Simulation summary

- orthorhombic BeTa intermetallic [Cmcm]: SCAN ΔHf -0.14 eV atom⁻¹
- monoclinic Nb2Cu intermetallic [P2_1/m]: PET-MAD-S 1.6 (machine-learned potential) ΔHf 0.04 eV atom⁻¹
- rhombohedral yttrium scandium gallium nitride YSc3GaN5 [R3m]: DFT (r2SCAN) ΔHf -1.69 eV atom⁻¹
- hexagonal aluminum silicide Al5Si [P-62m]: PET-MAD-S 1.6 (machine-learned potential) ΔHf 0.15 eV atom⁻¹
- monoclinic ZnCd2Al3Bi3Te3 [Cm]: r2SCAN+D3(BJ)-ATM ΔHf -0.25 eV atom⁻¹
- orthorhombic Na2ZrO3 (sodium zirconate) [Cmmm]: DFT (r2SCAN) ΔHf -2.78 eV atom⁻¹; vs experiment: Na2ZrO3 (C2/c): formation enthalpy -1686 kJ/mol (powder, 298.15 K, hydrofluoric-acid solution calorimetry)
- tetragonal ordered NiAl0.5Ga0.5 [P4/mmm]: PET-OMat-S (machine-learned potential) ΔHf -0.50 eV atom⁻¹
- Cs2SnCl5I [I4mm]: DFT-PBEsol ΔHf -1.52 eV atom⁻¹
- orthorhombic Sr2AgMg intermetallic [Amm2]: DFT (r2SCAN) ΔHf -0.14 eV atom⁻¹
- rhombohedral ordered ScSi1.5Ge0.5 [R-3m]: MACE-MPA-0 (machine-learned potential) ΔHf -0.28 eV atom⁻¹
- orthorhombic ordered AlP0.25As0.75 [Pmm2]: AM05 ΔHf -0.43 eV atom⁻¹
- rhombohedral SrMg2Cu intermetallic [R3m]: DFT-PBEsol ΔHf 0.02 eV atom⁻¹
- rhombohedral Li2CN2 (lithium cyanamide) [R-3m]: PET-MAD-S 1.6 (machine-learned potential) ΔHf -0.80 eV atom⁻¹
- BaLaAuO4 [I4mm]: r2SCAN+D4 ΔHf -2.14 eV atom⁻¹
- rhombohedral calcium zirconium lead oxide Ca2ZrPbO6 [R3]: DFT (r2SCAN) ΔHf -2.76 eV atom⁻¹
- Hf2Nb2N3 [I4/mmm]: DFT (r2SCAN) ΔHf -1.46 eV atom⁻¹
- Ti2N2Se [P-3m1]: hybrid DFT (HSE06) (remark: doubtful: it includes the strain energy of another functional's geometry) ΔHf -1.45 eV atom⁻¹
- hexagonal titanium palladium germanide TiPdGe [P-62m]: DFT-PBEsol ΔHf -0.76 eV atom⁻¹
- tetragonal Ag2PbSiTe4 [I-42m]: MACE-MPA-0 (machine-learned potential) ΔHf -0.15 eV atom⁻¹
- CaSnTeO6 [P312]: optPBE-vdW ΔHf -1.94 eV atom⁻¹
- orthorhombic CuAlO2 (copper aluminum oxide) [Pna2_1]: AM05 ΔHf -1.88 eV atom⁻¹
- orthorhombic OsTeSe [Pmn2_1]: DFT (r2SCAN) (remark: doubtful: two programs disagree under PBEsol) ΔHf -0.19 eV atom⁻¹
- monoclinic rubidium gold lithium selenide Rb2AuLiSe2 [C2/m]: MS2 (remark: doubtful: it includes the strain energy of another functional's geometry) ΔHf -0.94 eV atom⁻¹
- tetragonal cesium barium fluoride CsBa2F5 [I4/mmm]: PET-MAD-S 1.6 (machine-learned potential) ΔHf -3.74 eV atom⁻¹